{"compound": "Tl2TeCl4I2", "space_group": "I4/m", "method": "HSE06 hybrid DFT", "computed E_g (direct) [eV]": 2.930, "hole conductivity effective mass (directional harmonic mean) [m_0]": 1.296}
{"compound": "LaAlTiO5", "space_group": "C2/c, monoclinic", "system": "at the lattice parameters of LaAlSiO5", "method": "HSE06 hybrid DFT", "computed E_g (direct) [eV]": 5.336, "optical transition energy (median) [eV]": 10.41}
{"compound": "C14H8O2", "space_group": "P21/c, monoclinic", "method": "rVV10", "computed E_g (direct) [eV]": 2.795}
{"compound": "HgI (mercury(I) iodide)", "space_group": "I4/mmm, tetragonal", "system": "(001) plane strained biaxially by -2%", "method": "evGW0@r2SCAN", "computed E_g (direct) [eV]": 3.170}
{"compound": "Sc2Si4O11", "space_group": "P-1", "method": "DSH", "computed E_g (direct) [eV]": 8.427}
{"compound": "LuCuO2", "space_group": "R-3m, rhombohedral", "system": "-2.4% [1-100] uniaxial strain", "method": "r2SCAN meta-GGA", "computed E_g (direct) [eV]": 2.997}
{"compound": "C4H12Ge", "space_group": "Pnma, orthorhombic", "system": "at the lattice parameters of C4H12Si", "method": "r2SCAN+D3(BJ)", "computed E_g (direct) [eV]": 6.049}
{"compound": "AlGa3O6", "space_group": "R3", "system": "+1% biaxial strain in the (0001) plane", "method": "HSE06@PBE", "computed E_g (direct) [eV]": 5.042, "experiment": "Al0.5Ga1.5O3 (alloy, monoclinic beta, C2/m): band gap = 5.15 eV (film, XPS energy loss onset)"}
{"compound": "Lu2Ni2O7", "space_group": "Fd-3m, cubic", "method": "mBJ", "computed E_g (direct) [eV]": 1.313}
{"compound": "C16H4F6P2Se2", "space_group": "P-1, triclinic", "system": "at p = 3 GPa", "method": "rVV10", "computed E_g (direct) [eV]": 1.240}
{"compound": "RbCuCaS2", "space_group": "Cmme, orthorhombic", "method": "DD-r2SCANH", "computed E_g (direct) [eV]": 4.565}
{"compound": "GaNbF8", "space_group": "Cmmm", "method": "GW (G0W0 from HSE06)", "computed E_g (direct) [eV]": 8.174}